Simulation summary

At the MACE-MPA-0 (machine-learned potential) level, Al<sub>4</sub>CoNi<sub>3</sub> (Pm) shows a volume per atom of 12.2 Å3/atom.

At the r²SCAN+D3(BJ) level, selenium (Se) (P2<sub>1</sub>/c) (under biaxial strain of -1.5% in the (001) plane) shows a cell parameter a of 9.147 Å, a unit-cell edge length b of 8.002 Å, a lattice constant c of 13.09 Å, a ρ of 4.381 g cm⁻³, a nearest-neighbor distance averaged over all atoms of 2.337 Å and a shortest center-to-vertex distance in the Se coordination polyhedron of 2.334 Å. Experimentally, Se (P21/c) has a = 9.31, b = 8.07, c = 12.85 Å (X-ray diffraction, on the paper's own axes). Experimentally, unstrained Se (β, P21/c) has a density of 4.8 g/cm³.

At the r²SCAN level, MoPt2-type Ni<sub>2</sub>V shows a volume per atom of 11.1 Å3/atom. Experimentally, Ni2V (Immm) has a volume of 11.57 Å³/atom (diffraction).

At the HSE level, Co<sub>3</sub>GeIrSi<sub>3</sub> (R3) (5 GPa) shows a calculated bandgap energy of 0.15 eV.

According to r²SCAN, K2Cr9O19 (C2/m) has a largest on-site spin moment of 2.380 μB.

At the GGA-PBE level, YPtBi (F-43m) (-1% uniaxial strain along [111]) shows a lowest zone-center optical phonon frequency (negative if imaginary) of 107.9 cm⁻¹.

According to HSE06@PBE, a 2D sheet of GST124 (GeSb<sub>2</sub>Te<sub>4</sub>) (ε<sub>yy</sub> = +1%, other strain components zero, y in-plane and ⊥ shortest lattice vector) (remark: doubtful) has an ionization potential (IP) of 4.71 eV.

According to GGA-PBEsol, GeNiPtSi (Pm) (under biaxial strain of -1% in the (100) plane) has a density of electronic states g(E) within roughly 0.2 eV on either side of the Fermi level of 0.246 states/eV per atom and an avg. in-plane stress (+ = tension) of -2.623 GPa.

According to GGA-PBE, AlInO<sub>3</sub> (Cc) has a volume per atom of 15.5 Å3/atom.

At the HSEsol level, SnGe5N8 (Pm) (-3.6% biaxial strain in the (001) plane) shows a calculated minimum direct energy gap of 3.093 eV.

According to GGA-PBE, GeNbO<sub>4</sub> (R-3m) has a heat of formation of -1.78 eV atom⁻¹.

According to r²SCAN0, InN<sub>4</sub>ScY<sub>2</sub> (C2/m) (uniaxial ε_[001] = +2.4%, ε<sub>⊥</sub> = 0) has a calculated minimum direct energy gap of 3.491 eV.

According to GFN1-xTB (tight binding), ordered PbTe<sub>0.75</sub>Se<sub>0.25</sub> (Pm-3m) (uniaxial ε_[110] = +2%, ε<sub>⊥</sub> = 0) has a strain energy of 5.872 meV/atom and a stress along the uniaxial loading direction (positive for tension) of 3.166 GPa.

According to GGA-PBEsol, BaHfO<sub>6</sub>Ti<sub>2</sub> (I-42m) has a volume per atom of 11.8 Å3/atom.

At the GGA-PBE level, Pd5B (I4/mmm) shows a cell parameter a of 3.113 Å, a lattice constant c of 17.69 Å, a ρ of 10.52 g cm⁻³ and a nearest-neighbor distance averaged over all atoms of 2.266 Å.

At the LAK level, TiWCr2C2 (P4mm) shows a calculated bandgap energy of 0.00 eV.

At the GLLB-SC level, MoS<sub>2</sub>Se<sub>6</sub>W<sub>3</sub> (P3m1) (biaxially strained by +1.6% in the (0001) plane, cell otherwise fixed) shows a directional harmonic mean hole mass ⟨1/m<sub>h</sub>*⟩⁻¹ of 1.064 m_0.

At the MACE-MPA-0 (machine-learned potential) level, FeO<sub>3</sub>Sc (R32) (remark: not the ground state) shows a Voigt–Reuss–Hill shear modulus of 68.27 GPa, a polycrystalline Young's modulus (Hill) of 180.9 GPa, an elastic stiffness coefficient c<sub>11</sub> of 285.1 GPa, an elastic stiffness coefficient c<sub>12</sub> of 145.2 GPa, an elastic stiffness coefficient c<sub>13</sub> of 116.6 GPa and an elastic stiffness coefficient c<sub>33</sub> of 238.7 GPa.

According to GGA-PBE, zinc-blende boron arsenide (under biaxial strain of +1% in the (001) plane) has a strain energy of 2.517 meV/atom and an avg. in-plane stress (+ = tension) of 2.884 GPa.

According to revTPSS, lutetium (Lu) (Fm-3m) has a calculated bandgap energy of 0.00 eV. As measured, Lu (phase not stated) has a band gap of 0 eV (metallic, no gap).

At the GGA-PBE level, TaNbCo6 (P4/mmm) (+1.2% biaxial strain in the (100) plane) shows a lattice constant c of 7.350 Å, a ρ of 10.74 g cm⁻³, a nearest-neighbor distance averaged over all atoms of 2.568 Å, a shortest center-to-vertex distance in the Ta coordination polyhedron of 2.569 Å, a largest Ta–ligand distance in the first coordination shell of 2.599 Å and a (100) out-of-plane strain of -1.124 %.

According to GGA-PBEsol, InAl2N3 (P3m1) (-4.5% biaxial strain in the (0001) plane, other dimensions held) has a lowest zone-center optical phonon frequency (negative if imaginary) of 90.66 cm⁻¹.

At the GGA-PBE level, Ni2InSb (Immm) (at 8 GPa) shows a lowest zone-center optical phonon frequency (negative if imaginary) of 95.96 cm⁻¹.

At the GGA-PBE level, BaS<sub>6</sub>SrZr<sub>2</sub> (P-6m2) shows a volume per atom of 25.3 Å3/atom.

According to PET-MAD-S 1.6 (machine-learned potential), ZrNbCN (R3m) (+3% uniaxial strain along [11-20]) has a strain energy of 10.87 meV/atom and a stress along the uniaxial loading direction (positive for tension) of 9.944 GPa.

At the GGA-PBEsol level, MnP-type iron monophosphide (Pnma) (remark: doubtful) shows a density of electronic states g(E) within roughly 0.2 eV on either side of the Fermi level of 0.260 states/eV per atom.

According to GGA-PBEsol, ScZrGa2 (Pmmm) (-2% biaxial strain in the (001) plane) has a volume per atom of 17.8 Å3/atom.

According to rigid-ion Morse (force field), O<sub>6</sub>SnSr<sub>2</sub>Ti (P4/mmm) (2.5 GPa) has a volume per atom of 12.6 Å3/atom.

According to PW91, AlBNP (Pmm2) (remark: doubtful: it includes the strain energy of another functional's geometry) has a heat of formation of -0.46 eV atom⁻¹.

According to PET-OMAD-S (machine-learned potential), lead titanate (PbTiO<sub>3</sub>) (Pm-3m) (constrained to the PbZrO<sub>3</sub> lattice) has a bulk elastic modulus of 86 GPa. Experiment gives unstrained PbTiO3 (tetragonal perovskite, P4mm) a bulk modulus of 88 GPa (single crystal, Brillouin light scattering).

At the SevenNet-l3i5 (machine-learned potential) level, RuVO4 (P-421m) (remark: doubtful: it relaxed to a cell whose proportions differ from the given one's by over 8%; without LO-TO splitting) shows a highest optical phonon frequency at Γ of 619 cm⁻¹.

At the MACE-MPA-0 (machine-learned potential) level, FePd6Au (P4/mmm) shows an elastic stiffness coefficient c<sub>44</sub> of 82.14 GPa, a Voigt-Reuss-Hill Poisson ratio ν<sub>VRH</sub> of 0.339, a longitudinal wave speed c<sub>L</sub> in a polycrystal of 4.393 km/s, a transverse elastic wave velocity in the polycrystal of 2.167 km/s and an elastic Debye temperature θ<sub>D</sub> of 291.1 K.